DFT results

Rh2ZnMg (P4/mmm) | MACE-MPA-0 (machine-learned potential) | lowest optical phonon at the zone centre (negative if imaginary): 121.0 cm⁻¹
ScZnAu4 (Cmmm) | GGA-PBEsol | density of states within about 0.2 eV of the Fermi level: 0.465 states/eV per atom | Drude plasma energy (mean over directions): 5.662 eV | resistivity times mean free path, ρλ (mean over directions): 11.29 10⁻¹⁶ Ω m²
Ca4OS3 (Pmn21), +1.2% shear strain between [100] and [010] | r2SCAN meta-GGA (remark: without LO-TO splitting) | highest zone-center phonon frequency: 380 cm⁻¹
LaYSb2B2N2 (P4mm) | PET-OMat-S (machine-learned potential) | volume: 19.1 Å³ per atom
Ti3RuAl2 (P4/mmm) | mBEEF | density of states within about 0.4 eV of the Fermi level: 0.807 states/eV per atom
Bi2O2Te (I4/mmm) | DFT-LDA | formation energy: -1.14 eV per atom
HgS (mercury sulfide) (R3m) | Stillinger-Weber (force field) | volume: 25.1 Å³ per atom [expt.: HgS (F-43m): volume = 25.05 Å³/atom (diffraction)]
WRh3 (P63/mmc) | r2SCAN meta-GGA | formation energy: -0.28 eV per atom